DFT results

RbLiY2Se4 [Cmcm] by r²SCAN + spin-orbit coupling => band gap E$_g$ including spin-orbit coupling (r2SCAN) 1.81 eV
Ba4CaCl10 [R-3m] by r²SCAN + spin-orbit coupling => band gap E$_g$ including spin-orbit coupling (r2SCAN) 5.62 eV
rhombohedral La$_2$MgSiO$_6$ [R$\bar{3}$] by r²SCAN + spin-orbit coupling => band gap E$_g$ including spin-orbit coupling (r2SCAN) 4.44 eV
AgGa3As2Se2 [P-4m2] by r²SCAN + spin-orbit coupling => band gap E$_g$ including spin-orbit coupling (r2SCAN) 0.38 eV
monoclinic ordered Ca$_3$Sb$_{1.5}$As$_{0.5}$ [P2$_1$/c] by r²SCAN + spin-orbit coupling => band gap E$_g$ including spin-orbit coupling (r2SCAN) 1.25 eV
monoclinic YHfF$_7$ [P2$_1$] by r²SCAN + spin-orbit coupling => band gap E$_g$ including spin-orbit coupling (r2SCAN) 7.55 eV
trigonal CsTaTeO$_6$ [P312] by r²SCAN + spin-orbit coupling => band gap E$_g$ including spin-orbit coupling (r2SCAN) 2.78 eV
hexagonal Li$_{10}$N$_3$Cl [P$\bar{6}$m2] by r²SCAN + spin-orbit coupling => band gap E$_g$ including spin-orbit coupling (r2SCAN) 1.94 eV
triclinic C$_7$H$_9$BrClNO$_4$ [P$\bar{1}$] by r²SCAN + spin-orbit coupling => band gap E$_g$ including spin-orbit coupling (r2SCAN) 4.18 eV
rhombohedral Rb$_3$K$_3$SrI$_8$ [R$\bar{3}$m] by r²SCAN + spin-orbit coupling => band gap E$_g$ including spin-orbit coupling (r2SCAN) 4.39 eV
triclinic C$_8$H$_{15}$ClFNO$_4$ [P$\bar{1}$] by r²SCAN + spin-orbit coupling => band gap E$_g$ including spin-orbit coupling (r2SCAN) 5.17 eV
Lu2GeBr2 [R-3m] by r²SCAN + spin-orbit coupling => band gap E$_g$ including spin-orbit coupling (r2SCAN) 0.27 eV
rhombohedral Cs$_2$Ti$_2$S$_9$ [R3] by r²SCAN + spin-orbit coupling => band gap E$_g$ including spin-orbit coupling (r2SCAN) 1.25 eV
monoclinic Y$_2$GeS$_5$ [P2$_1$/c] by r²SCAN + spin-orbit coupling => band gap E$_g$ including spin-orbit coupling (r2SCAN) 2.27 eV
monoclinic Cs$_2$Pb$_3$F$_8$ [C2/m] by r²SCAN + spin-orbit coupling => band gap E$_g$ including spin-orbit coupling (r2SCAN) 3.40 eV
tetragonal YOF by r²SCAN + spin-orbit coupling => band gap E$_g$ including spin-orbit coupling (r2SCAN) 5.59 eV [observed: YOF (R-3m): band gap = 7.2 eV (powder)]
orthorhombic Zr$_2$Sb$_2$S$_7$ [Imm2] by r²SCAN + spin-orbit coupling => band gap E$_g$ including spin-orbit coupling (r2SCAN) 1.12 eV
triclinic FrCu(SO$_4$)$_2$ [P$\bar{1}$] by r²SCAN + spin-orbit coupling => band gap E$_g$ including spin-orbit coupling (r2SCAN) 1.15 eV
LiScPdSn [F-43m] by r²SCAN + spin-orbit coupling => band gap E$_g$ including spin-orbit coupling (r2SCAN) 0.49 eV
monoclinic C$_{16}$H$_{10}$ClN$_3$O$_2$Zn [P2$_1$/m] by r²SCAN + spin-orbit coupling => band gap E$_g$ including spin-orbit coupling (r2SCAN) 2.71 eV
NaPb2BiSe4 [P2/m] by r²SCAN + spin-orbit coupling => band gap E$_g$ including spin-orbit coupling (r2SCAN) 0.00 eV
orthorhombic Na$_2$ScSbS$_4$ [Imma] by r²SCAN + spin-orbit coupling => band gap E$_g$ including spin-orbit coupling (r2SCAN) 1.56 eV
trigonal Rb$_3$LaAs$_2$O$_6$ [P$\bar{3}$m1] by r²SCAN + spin-orbit coupling => band gap E$_g$ including spin-orbit coupling (r2SCAN) 4.07 eV
monoclinic CsAlP$_2$Se$_3$S$_4$ [C2] by r²SCAN + spin-orbit coupling => band gap E$_g$ including spin-orbit coupling (r2SCAN) 2.33 eV